First-principles data

BEEF-vdW run on MgNbVO2F8 (Cm, no. 8) finished: ΔEf = -3.09 eV/atom
PET-OMat-S (machine-learned potential) run on Zr8Pt2AgAu intermetallic (I4/mmm, no. 139) finished: transverse elastic wave velocity in the polycrystal = 2.162 km s⁻¹, Debye temperature derived from elastic moduli = 262.6 K
PET-OMat-S (machine-learned potential) run on BaSrCu4 intermetallic (Immm, no. 71) finished: shear modulus (VRH average) = 20.42 GPa, Hill-averaged Young's modulus = 52.66 GPa, Poisson's ratio from the Hill-averaged bulk and shear moduli = 0.289, vL (polycrystal) = 3.491 km s⁻¹, transverse elastic wave velocity in the polycrystal = 1.901 km s⁻¹, Debye temperature derived from elastic moduli = 220.5 K
r2SCAN run on Cs2PbBrI3 (Immm, no. 71), +1.6% (001) biaxial strain (remark: without LO-TO splitting) finished: highest optical phonon frequency at Γ = 92 cm-1
HISS run on AuAlSnS4 (I-4) finished: calculated band gap = 2.71 eV
HSE06 run on Li2Mg (Cmcm) (remark: without LO-TO splitting) finished: highest optical phonon frequency at Γ = 325 cm-1
rVV10 run on vanadium disulfide (VS2) (R-3m, no. 166), -1.6% (0001) biaxial strain finished: V/N = 17.5 Å^3/atom
mTASK run on Mg2LiAlSe4 (Cm) (remark: doubtful) finished: hole eff. mass (directional harmonic avg.) = 1.292 m0
PBEsol run on titanium vanadium germanide TiVGe (Pmm2, no. 25) (remark: doubtful) finished: orientationally averaged unscreened plasma frequency = 3.464 eV
HSE06 run on gallium aluminum phosphide GaAl2P3 (P31m, no. 157) finished: calculated band gap = 2.43 eV
r2SCAN run on La2CoRh2Ni intermetallic (C2/m, no. 12) finished: cell parameter a = 8.910 angstrom, lattice parameter b = 5.501 angstrom, lattice constant c = 5.138 angstrom, ρ_calc = 9.623 g/cm3, mean distance to the closest neighbouring atom = 2.722 angstrom, interaxial angle β in the conventional cell = 124.5 °
BLYP run on cadmium gallium selenide (CdGa2Se4) (P-42m, no. 111), keeping the CdGa2S4 lattice finished: calculated band gap = 1.34 eV; vs lab value: unstrained CdGa2Se4 (I-4): band gap 2.43 eV